Zr₃MoIr₂ (Cmmm, No. 65) (in the unit cell of Ti₃MoIr₂) was studied in MS2, where its calculated electronic band gap equals 0.00 eV.
Within HISS+SOC, CoPt₂NiAl₄ (Cmmm, No. 65) is found to have a calculated electronic band gap of 0.00 eV.
Within DFT (r2SCAN), orthorhombic SrCuO₂ (sheared by +2.4% between the [010] and [001] axes) is found to have a calculated electronic band gap of 0.00 eV. In the lab, SrCuO2 (Cmcm) shows an optical gap of 1.42 eV (roughly, for light polarised along the Cu–O chains, at 300 K, by optical absorption and photoreflectance, on a single crystal).
Within DFT (LDA), VTl₂F₄ (I4/mmm, No. 139) (biaxial ε∥ = +2.4%, (001) plane) is found to have a calculated electronic band gap of 0.00 eV.
MgZnSe2 (R3m) (+3% biaxial strain in the (0001) plane, other dimensions held) was studied in hybrid DFT (HSE06), where its calculated electronic band gap equals 2.42 eV.
Within hybrid DFT (HSE06), Mg₂CdZnSe₄ (R3m, No. 160) (in the unit cell of Mg₂CdZnS₄) is found to have a calculated electronic band gap of 2.70 eV.
Within M06-SX, CuAl₃P₂Se₂ (P4̄m2, No. 115) is found to have a calculated electronic band gap of 2.13 eV.
Within GW (G0W0@r2SCAN), CsZnAs (Cmcm, No. 63) is found to have a calculated electronic band gap of 1.10 eV.
CdZn₃Se₄ (R3m, No. 160) (+2.4% equibiaxial strain in (112̄0), other strain components zero) was studied in hybrid DFT (HSE06), where its calculated electronic band gap equals 1.62 eV. In experiments on CdZn3Se4 (alloy, F-43m), the band gap is 2.46 eV (film, 15 K, photoluminescence).
Within AK13, BePbZn₂S₄ (I4̄2m, No. 121) is found to have a calculated electronic band gap of 2.39 eV.
Al4SiC4 (P63mc) (+2.25% uniaxial strain along [11-20]) was studied in TASK, where its calculated electronic band gap equals 1.50 eV. Measurements on unstrained Al4SiC4 (hexagonal wurtzite-type Al4SiC4, P63mc) find a band gap of 2.5 eV (phase modulated spectroscopic ellipsometry).
Zr₄Fe₄AlGa (C2/m, No. 12) was studied in OFR2, where its calculated electronic band gap equals 0.00 eV.
GaAl₃Sb₄ (Amm2, No. 38) was studied in PBEsol+D3(BJ), where its calculated electronic band gap equals 0.55 eV.
InGa₂Te₂Se (Cm, No. 8) (+3% equibiaxial strain in (001), other strain components zero) was studied in HISS+SOC, where its calculated electronic band gap equals 1.68 eV.
Within DFT (r2SCAN), Cs2AgI (P4/mmm) is found to have a calculated electronic band gap of 1.15 eV.
Within GW (G0W0@HSE06), Zn₃Se₂Te (C222, No. 21) is found to have a calculated electronic band gap of 1.44 eV.